DFT results

crystal; symmetry; case; method; remark; result; experiment
CuPt; P4/mmm; -; DFT-PBE; doubtful; average DOS within approximately ±0.4 eV of the Fermi level 0.863 states/eV per atom; -
YScInN₃; P3m1; -; PET-OMAD-S (machine-learned potential); -; average volume per atom 12.6 Å³ per atom; -
NaAlSi; P4/nmm; biaxial ε∥ = +2%, (001) plane; DFT-PBEsol; -; "average DOS within approximately ±0.2 eV of the Fermi level 0.141 states/eV per atom; unscreened plasma energy averaged over polarisation directions 2.184 eV; in-plane Drude plasma frequency 2.657 eV; ωp ∥ c 0.434 eV; mean ρ0 × λ over crystal directions 50.46 10⁻¹⁶ Ω m²; ρ0λ within the basal plane 34.34 10⁻¹⁶ Ω m²"; -
B2 RuGa; Pm-3m; -; MACE-MPA-0 (machine-learned potential); -; "isotropic aggregate VP 5.494 km s⁻¹; shear sound speed (polycrystalline) 2.934 km s⁻¹; elastic Debye temperature θD 404.6 K"; -
PdS; P42/mmc; -; DFT-PBEsol; -; "Voigt–Reuss–Hill shear modulus 20.24 GPa; Hill Young's modulus EH 57.36 GPa; elastic stiffness constant C11 155.8 GPa; elastic stiffness constant C12 56.02 GPa; elastic stiffness constant C13 112.9 GPa; elastic stiffness constant C33 248.7 GPa"; -
YGaN₂; P4̄m2; -; rSCAN; -; formation enthalpy -0.96 eV/atom; -
Ru2CuAl; I-4m2; -; DFT (LDA); -; formation enthalpy -0.08 eV/atom; -
ordered Li₂Se₀.₂₅S₀.₇₅; Pm3̄m; -; DFT-PBEsol; -; formation enthalpy -1.33 eV/atom; -
NaGe₂; P3̄m1; -; DFT (LDA); -; calculated Eg 0.00 eV; -
Sc4Ag3Rh; Im-3m; -; DFT-PBEsol; -; bulk modulus 106 GPa; -
ordered Mg₀.₅Zn₀.₅Ag; Fm3̄m; -; rSCAN; -; average volume per atom 16.5 Å³ per atom; volume = 16.78 Å³/atom (diffraction)
zinc-blende aluminum phosphide; F4̄3m; biaxial ε∥ = +1.6%, (110) plane; DFT-PBEsol; -; average volume per atom 20.9 Å³ per atom; -